Computed values

Calculations on Si2GeO6 [C222] (+3% biaxial strain in the (100) plane, other dimensions held) with PBE0@PBE yield a calculated direct gap E<sub>g</sub>,dir of 6.689 eV. Calculations on WSe<sub>2</sub> [P6<sub>3</sub>/mmc] (with the lattice vectors of WS<sub>2</sub>) with DFT-LDA yield a calculated direct gap E<sub>g</sub>,dir of 1.232 eV. In experiments on unstrained WSe2 (2H, P63/mmc), the smallest direct gap is 1.73 eV. Calculations on Ge2Bi2Te5 [Cm] (+2% biaxial strain in the (100) plane, other dimensions held) with PBE0@PBE (remark: doubtful: the step to a band edge, which was taken from another method's bands, may not hold here) yield a calculated direct gap E<sub>g</sub>,dir of 1.288 eV. With HSE06@PBE, we obtain for CsBiMo2O8 [P-3m1] a calculated direct gap E<sub>g</sub>,dir of 4.907 eV. Calculations on MgZn<sub>2</sub>O<sub>3</sub> [C2/m] with PBE0@PBE yield a calculated direct gap E<sub>g</sub>,dir of 4.339 eV. Measurements on MgZn2O3 (alloy, P63mc) find a band gap of 3.99 eV (film, optical transmission). With GW (G0W0@PBE), we obtain for ordered ZnS<sub>0.5</sub>Se<sub>0.5</sub> [P-4m2] a calculated direct gap E<sub>g</sub>,dir of 2.612 eV. Calculations on ordered PbZr<sub>0.5</sub>Hf<sub>0.5</sub>O<sub>3</sub> [P4mm] with HSEsol yield a calculated direct gap E<sub>g</sub>,dir of 3.622 eV. Calculations on zinc blende Si<sub>0.5</sub>Ge<sub>0.5</sub> with AM05 yield a calculated direct gap E<sub>g</sub>,dir of 1.818 eV. Calculations on NiPSe3 [R3] (+1.5% biaxial strain in the (0001) plane) with TASK yield a calculated direct gap E<sub>g</sub>,dir of 1.367 eV. Experiment gives unstrained NiPSe3 (C2/m) an optical gap of 1.2 eV. With GGA-PBE, we obtain for a sheet of Pb3GeSSe2Te (-0.75% uniaxial strain along a shortest lattice vector) a calculated direct gap E<sub>g</sub>,dir of 1.108 eV. Calculations on Sc<sub>2</sub>GeSiO<sub>7</sub> [Cm] with GW (G0W0@PBE) yield a calculated direct gap E<sub>g</sub>,dir of 7.129 eV. With GW (G0W0@PBE), we obtain for cubic KNbO<sub>3</sub> a calculated direct gap E<sub>g</sub>,dir of 3.199 eV.